Computed values

## Ni (nickel)
SevenNet-l3i5 (machine-learned potential) results
atomic volume: 10.8 Å^3/atom
experimental value: volume 10.94 Å³/atom (diffraction)